First-principles data

- GaAg₃I₆ [C2]: DFT (r2SCAN) volume 38.4 Å³ per atom
- SnTi₂O₆ [Pbcn]: r2SCAN+rVV10 volume 10.7 Å³ per atom
- Sn₃AlMn₈Nb₃Ta [Pm3̄m]: DFT (r2SCAN) volume 16.1 Å³ per atom
- Fe4CoAl4Ge [P4/m]: DFT (r2SCAN) volume 12.2 Å³ per atom
- In₄BaNa₁₅O₉F₁₁ [Cm]: DFT (r2SCAN) volume 12.7 Å³ per atom
- Ga₃P₄ [C2]: r2SCAN+rVV10 volume 20.0 Å³ per atom
- CoFeTi₂Si [R3m]: DFT (r2SCAN) volume 12.6 Å³ per atom
- LaCu2O3 [Cmmm]: r2SCAN+U volume 13.4 Å³ per atom
- Be₄MoSc [P6₃/mmc]: DFT (r2SCAN) volume 11.6 Å³ per atom
- SnIn₂S₅ [P1̄]: r2SCAN+rVV10 volume 23.2 Å³ per atom
- Ti₃O₅ [C2/c]: hybrid DFT (HSE06) volume 12.8 Å³ per atom; vs observed: volume = 10.68 Å³/atom (300 K, diffraction)
- CoMn₄SiB₂ [I4/mcm]: DFT (r2SCAN) volume 10.3 Å³ per atom
- Co₂GeO₅ [Pnnm]: r2SCAN+U volume 11.6 Å³ per atom
- AlSbSiO₆ [P312]: r2SCAN+rVV10 volume 9.3 Å³ per atom
- TaSnO₄ [C2/c]: r2SCAN+rVV10 volume 12.5 Å³ per atom
- ScGeBO₅ [P1̄]: DFT (r2SCAN) volume 9.1 Å³ per atom
- half-Heusler BiNiMg: DFT (r2SCAN) volume 20.0 Å³ per atom
- MoRe3C2 [P-6m2]: DFT (r2SCAN) volume 11.7 Å³ per atom
- MgZrTe3 [C2/m]: r2SCAN+rVV10 volume 29.6 Å³ per atom
- RhSr₂O₅ [P2₁/c]: DFT (r2SCAN) volume 13.4 Å³ per atom
- Al₃GaNi₃ [Ia3̄d]: DFT (r2SCAN) volume 13.0 Å³ per atom
- VCrTe₄ [P6̄m2]: r2SCAN+rVV10 volume 26.2 Å³ per atom
- Ba3Y8ZnO16 [P-4m2]: DFT (r2SCAN) volume 16.8 Å³ per atom
- CrAlCoBSe₆ [P3]: r2SCAN+rVV10 volume 20.3 Å³ per atom